Calculated properties

We ran HSE06 hybrid DFT on Ga1 S2 Se4 Y3 (P1) (+3.6% biaxial (001) strain at constant perpendicular cell length) and found that its calculated minimum direct band gap is 2.672 eV.
When C1 N2 Sn1 (R-3m) is calculated with HSE06 hybrid DFT, the calculated minimum direct band gap is 2.307 eV.
We ran r2SCAN+D3(BJ) on Pt2 Se6 Zr1 (C2/m) (biaxially strained by -1.2% in the (001) plane) and found that its calculated minimum direct band gap is 0.836 eV.
We ran r2SCAN+rVV10 on Ba1 I1 O6 Rh1 (P312) (under 5 GPa) and found that its calculated minimum direct band gap is 2.365 eV.
When AgTlSiSe4 (I-4) is calculated with PBE0, the calculated minimum direct band gap is 2.208 eV.
We ran MS-PBEl on AuCoO2 (P63/mmc) (-2.25% uniaxial strain along [0001], other dimensions held) and found that its calculated minimum direct band gap is 1.256 eV.
We ran M06-SX on SiSe2 (P-3m1) (+2.25% biaxial strain in the (0001) plane) and found that its calculated minimum direct band gap is 2.017 eV and its directionally averaged hole effective mass (harmonic mean) is 0.373 m₀.
When CsO2Cl (Cmcm) is calculated with HSE06 hybrid DFT, the calculated minimum direct band gap is 4.558 eV and the directionally averaged hole effective mass (harmonic mean) is 2.261 m₀.
We ran HSE06+D3 on C8H12S4 (P-1) (under 4.5 GPa) and found that its calculated minimum direct band gap is 2.579 eV.
We ran HSE06 hybrid DFT on Mg5 S1 Se1 Te3 (R3m) and found that its calculated minimum direct band gap is 2.548 eV.
When Cd2 Cl6 Mg1 (C2/m) (in the unit cell of MgZn2Cl6) is calculated with vdW-DF-cx, the calculated minimum direct band gap is 4.022 eV.
We ran GW (G₀W₀@r2SCAN) on delafossite ScCuO2 (R-3m) (+4.5% biaxial (0001) strain at constant perpendicular cell length) and found that its calculated minimum direct band gap is 3.469 eV. Experimentally, unstrained ScCuO2 (3-layer polytype, R-3m) has an optical gap of 3.88 eV (powder, UV-vis absorption spectra).
When C8H4Cl2O2 (C2/c) is calculated with HSE06+D3(BJ), the calculated minimum direct band gap is 5.056 eV.
When zinc-blende BeS (biaxially strained by +2% in the (001) plane) is calculated with HSE06 hybrid DFT, the calculated minimum direct band gap is 6.704 eV, the directionally averaged hole effective mass (harmonic mean) is 0.462 m₀, the E(ε) − E(0) is 6.130 meV/atom and the mean biaxial stress (tension positive) is 3.397 GPa.
We ran GW (G₀W₀@r2SCAN) on Ba4BiI5 (Immm) (+1.12% shear strain between [010] and [001]) and found that its calculated minimum direct band gap is 2.464 eV.
We ran r2SCAN0 on Al1 Ga7 S8 (P3m1) and found that its calculated minimum direct band gap is 3.799 eV.